{"compound": "Ag2BaGeS4", "space_group": "I-42m", "system": "(100) surface plane, slab: large", "method": "the study of adsorption in HSE06 (starting from r²SCAN+rVV10's structures)", "hydrogen adsorption energy calculated with the HSE06 hybrid functional [eV]": 1.14}
{"compound": "Mg3NF3", "space_group": "Pm-3m", "method": "r²SCAN", "average volume per atom [Å³/atom]": 10.6, "measured": "volume = 10.71 Å³/atom (diffraction)"}
{"compound": "Cr-Ru compound Cr2Ru", "space_group": "Fd-3m", "system": "(100) surface plane", "method": "r²SCAN", "surface energy σ [J m-2]": 2.46}
{"compound": "neodymium silver telluride Nd5AgTe4", "space_group": "Immm", "method": "r²SCAN+rVV10", "enthalpy of formation [eV atom⁻¹]": -1.39}
{"compound": "cadmium zinc platinum telluride Cd8Zn3PtTe12", "space_group": "P1", "method": "r²SCAN+rVV10", "mass per unit volume [g/cc]": 6.08, "decomposition energy (negative if stable) [meV/atom]": 86, "E_coh per atom [eV atom⁻¹]": 2.59}
{"compound": "mercury cadmium zinc selenide Hg2Cd2ZnSe5", "space_group": "I-4m2", "system": "Cd vacancy", "method": "the study of a defect in DD-RSH-CAM (with r²SCAN+rVV10's lattice and size correction)", "DD-RSH-CAM donor transition level below the conduction band minimum [eV]": 0.59, "EA − E_VBM of the defect (DD-RSH-CAM) [eV]": 0.66, "depth of the deepest CTL from the closest band edge (DD-RSH-CAM functional) [eV]": 0.52}
{"compound": "GdRh", "space_group": "Pm-3m", "method": "r²SCAN", "average volume per atom [Å³/atom]": 20.5, "measured": "volume = 20.27 Å³/atom (diffraction)"}
{"compound": "Ni(NO3)2·2H2O", "space_group": "P21/c", "method": "r²SCAN+U+rVV10", "bulk elastic modulus [GPa]": 33}